First-principles data

crystal  symmetry  system  theory  remark  result  observed
CuPtMn2  F-43m  -  PBEsol  not the ground state  average electron speed at the Fermi level 2.285 10⁵ m/s; largest single-site spin moment (m_max) 3.380 μB  -
niobium phosphide NbP  P6_3mc  -  PBE  -  average electron speed at the Fermi level 2.554 10⁵ m/s  -
RbLiAu2 intermetallic  P4/mmm  at 8 GPa  r2SCAN  doubtful  average electron speed at the Fermi level 5.622 10⁵ m/s  -
In2NAs  R3m  -  PBEsol  doubtful  average electron speed at the Fermi level 3.632 10⁵ m/s  -
FeCo2Pt intermetallic  P-6m2  -  PBEsol  -  average electron speed at the Fermi level 2.625 10⁵ m/s; spin polarization near the Fermi level -64.92 %; largest single-site spin moment (m_max) 2.483 μB; direction-averaged Drude plasma frequency 5.348 eV; ħω_p,ab 5.850 eV; unscreened plasma frequency along c 4.166 eV  -
CuZr  Pm-3m  +1.5% biaxial strain in the (111) plane  PBE  -  average electron speed at the Fermi level 3.004 10⁵ m/s; spin polarization near the Fermi level -9.93 %; largest single-site spin moment (m_max) 0.198 μB; E_strain 4.045 meV atom⁻¹; half-trace of the in-plane stress tensor (compression negative) 2.668 GPa  -
Heusler TiCo2Sn  Fm-3m  -  PBEsol  -  average electron speed at the Fermi level 2.735 10⁵ m/s; largest single-site spin moment (m_max) 1.011 μB  ordered moment 1.03 μB (for Co, Moment per Co)
silver antimonide Ag3Sb  Pmm2  +2% biaxial strain in the (100) plane, other dimensions held  r2SCAN  doubtful  average electron speed at the Fermi level 8.138 10⁵ m/s; E_strain 8.056 meV atom⁻¹  -